We ran LDA on PtAl₇Fe₈ in Fd-3m (dopants on mutually distant sites) and found that its density of states within about 0.4 eV of the Fermi level is 1.277 states/eV per atom, its spin polarisation near the Fermi level is -33.68 %, its net spin moment of the cell is 7.931 μB and its largest spin moment on one atom is 0.999 μB.

We ran LDA on Sn_Sb (6-fold site) in V₃CaSb₄ in Fmmm (1/16 substitution) and found that its density of states within about 0.4 eV of the Fermi level is 0.773 states/eV per atom.

When an Al₂CoRu₂(001) slab in I4/mmm (thickness t = 7.0 Å) is calculated with HSE06 (remark: doubtful), the work function is 3.29 eV.

When a PtCo₄Fe(10-10) slab in P6/mmm (thickness t = 6.9 Å) is calculated with r2SCAN, the net moment is 1.84 μB per atom.

When the (010) surface of NbCoP in Pnma (3.6 Å film) is calculated with PBEsol, the density of states within about 0.2 eV of the Fermi level is 0.819 states/eV per atom.

We ran HSE06 on Al_Ga (10-fold site) in Ga₅Mg₆N in R-3c (1/10 substitution) and found that its substitution energy is 0.36 eV.

We ran PBEsol on a BSi₂As(110) slab in I-42d (thickness t = 5.4 Å) and found that its computed band gap is 0.00 eV.

We ran r2SCAN on Ag_Ni in NiIr₄ in R-3m (1/7 substitution) and found that its substitution energy is 1.04 eV.

When W substituting for Hf (6-fold site) in Hf3Co4Ge4 in C2/m (1 in 9) is calculated with SG4, the density of states within about 0.4 eV of the Fermi level is 0.679 states/eV per atom.

We ran DD-r²SCANH on Ge_P in hexagonal LaPO₄ (1/6 substitution) (remark: doubtful: the run may have ended in a false, metastable or unconverged electronic or spin state) and found that its computed widest gap near the Fermi level is 6.909 eV and its computed gap between filled and empty levels is 0.000 eV. Experiment gives undoped LaPO4 (P21/c) a band gap of 8.7 eV.

We ran HSE06 on a Bi₂O₂S(001) slab in Pnnm (thickness t = 9.5 Å) and found that its computed smallest direct gap is 1.352 eV.

When an Ir₂Nb(101) slab in I4₁/amd (thickness t = 7.7 Å) is calculated with r2SCAN, the surface energy is 3.16 J/m².

We ran HISS on Mg substituting for Si (site 1 of 2) in alpha-Si3N4 in P31c (1 in 12) and found that its computed widest gap near the Fermi level is 4.318 eV, its computed gap between filled and empty levels is 1.995 eV, its net spin moment of the cell is 2 μB and its largest spin moment on one atom is 0.621 μB. When undoped Si3N4 (P31c) is measured, the optical gap is 5.6 eV (powder, diffuse reflectance edge).

We ran HSE06+D3(BJ) on a sheet of Nb3ReSe8 in Cm (1 layer) and found that its computed band gap is 0.57 eV.

We ran PBEsol on a SrLiP(11-20) slab in P6₃/mmc (thickness t = 10.9 Å) and found that its electron affinity is 2.46 eV.

We ran r2SCAN on Pd3CuAu4 in Cmmm and found that its mean distance from Au to its 12 nearest neighbours is 2.820 Å.